First-principles data

formula; symmetry; system; measured; method; remark; result
Al4Te2SeS; P3m1; +1.5% biaxial strain in the (0001) plane; -; B3PW91; -; computed minimum direct band gap 2.171 eV
arsenic triiodide; R3̄, No. 148; -; volume 40.19 Å³/atom (diffraction); SevenNet-0+D3(BJ) (machine-learned potential); -; mean atomic volume 38 Å³ per atom
YSc2InN4; I4/mmm; -; -; mBJ; -; computed band gap 1.4 eV
lithium indium telluride; P3m1, No. 156; +2.25% biaxial strain in the (0001) plane; -; LAK; -; mean atomic volume 36 Å³ per atom
Mg₆Zn₂Te₇Se; Imm2, No. 44; -1.5% biaxial strain in the (001) plane; -; DFT-PBEsol; -; average electron effective mass 0.27 m_0
ordered Zr₀.₅Ti₀.₅Cl₄; P2, No. 3; +1% biaxial strain in the (001) plane; -; CHGNet 0.3.0+D3(BJ) (machine-learned potential); -; mean atomic volume 25 Å³ per atom
HfRhGe; P6̄2m, No. 189; -; -; SCAN; -; N(E) within ~0.2 eV of EF 0.574 states/eV per atom
double perovskite Cs₂NaLuCl₆; -; -; -; DFT (r2SCAN); -; average electron effective mass 1.15 m_0
MgZn₂Se₃; Imm2, No. 44; +1.5% uniaxial strain along [001]; -; DFT-PBEsol; -; average electron effective mass 0.12 m_0
AlGa₂N₃; Imm2, No. 44; +0.5% biaxial strain in the (001) plane; AlGa2N3 (alloy, P63mc): band gap 4.09 eV (film, photoluminescence peak); PBE0@PBE; -; computed band gap 4.4 eV
chalcopyrite lithium indium diselenide; -; -; -; DFT-PBEsol; -; mean atomic volume 26 Å³ per atom
AlB₅N₆; P6̄m2, No. 187; -; -; CHGNet 0.3.0+D3(BJ) (machine-learned potential); -; mean atomic volume 10 Å³ per atom
Ba₂SrTi₃O₉; Cmmm, No. 65; -0.5% biaxial strain in the (001) plane; -; rigid-ion Morse (force field); -; mean atomic volume 13 Å³ per atom
ScRu2; P63/mmc; -; -; DFT (r2SCAN); -; mean atomic volume 16 Å³ per atom
RbZn₄As₃; P4/mmm, No. 123; -; volume 22.52 Å³/atom (200 K, diffraction); DFT-PBEsol; -; mean atomic volume 22 Å³ per atom
Sc₃Ni₅B₂; P4/mbm, No. 127; -; -; DFT-PBE; -; net spin moment 0.0 Bohr magnetons per atom
NaCl-type tin selenide; -; -2.4% biaxial strain in the (110) plane; unstrained SnSe (Fm-3m): volume 27.27 Å³/atom (diffraction); DFT (LDA); -; mean atomic volume 25 Å³ per atom
MgPt3O6; Cmmm; -; -; vdW-DF; -; computed band gap 0.2 eV
B20 cobalt monogermanide; P2₁3, No. 198; at 2 GPa; -; DFT-PBEsol; -; mean atomic volume 12 Å³ per atom
Co₂NiSi₆; C2/c, No. 15; -; -; DFT-PBEsol; -; "ρ_calc 5.057 g/cm3; ⟨dNN⟩ 2.297 Å; a 6.523 Å; length of lattice vector b 11.28 Å; unit-cell parameter c 6.531 Å; angle β between the conventional lattice vectors a and c 109.4 degrees"
InAl2As2Sb; P3m1; -; -; DFT (r2SCAN); -; "C33 126.0 GPa; C44 28.99 GPa; Poisson's ratio νH in the Hill approximation 0.266; hardness (Vickers, empirical estimate) 5.048 GPa; isotropic aggregate VP 4.792 km s⁻¹; transverse elastic wave velocity in the polycrystal 2.705 km s⁻¹"
arsenic; -; sheet; -; hybrid DFT (HSE06); doubtful: this k-mesh is coarse for a metal; E_vac − E_VBM 4.4 eV
dysprosium dialuminide; Fd3̄m, No. 227; -; ordered moment 9.5 μB (C15, for Dy, neutron diffraction); DFT-PBEsol; -; largest local magnetic moment (spin contribution) 4.781 Bohr magnetons
InAu3O2; Pmma; +0.75% uniaxial strain along [001]; -; DFT (r2SCAN); -; "maximum distance from In to its first-shell neighbors 2.384 Å; average lateral strain -0.294 %"
TiGeO₄; Cmmm, No. 65; +0.5% biaxial strain in the (010) plane; -; DFT-PBEsol; doubtful; static relative permittivity 104
ordered Hf₀.₅Ti₀.₅O₂; P3̄m1, No. 164; -; -; MACE-MPA-0 (machine-learned potential); -; mean atomic volume 28 Å³ per atom
ordered Sn₀.₅Si₀.₅O₂; P2₁, No. 4; -; -; DFT-PBEsol; -; heat of formation -2.1 eV atom⁻¹
K₄HgP₂; R3̄m, No. 166; -; -; DFT (r2SCAN); -; average electron effective mass 0.31 m_0
GaB₃N₂As₂; Pmm2, No. 25; at 4 GPa; -; rev-vdW-DF2; -; "a 3.170 Å; length of lattice vector b 5.914 Å; unit-cell parameter c 5.486 Å; ρ_calc 4.521 g/cm3; ⟨dNN⟩ 1.629 Å; shortest Ga–neighbor distance in the first coordination shell 1.807 Å"
B2 rhodium aluminide; Pm3̄m, No. 221; -; -; DFT-PBE; -; "N(E) within ~0.2 eV of EF 0.296 states/eV per atom; average Fermi velocity 5.391 10⁵ m/s; Hill shear modulus 91.53 GPa; Young's modulus E in the Hill approximation 237.7 GPa; C11 290.3 GPa; C12 149.7 GPa"
TaMo; Pm-3m; +1.5% biaxial strain in the (111) plane; -; SevenNet-l3i5 (machine-learned potential); -; mean atomic volume 17 Å³ per atom
Ge3C; P-4m2; -; -; DFT (r2SCAN); doubtful; N(E) within ~0.2 eV of EF 0.034 states/eV per atom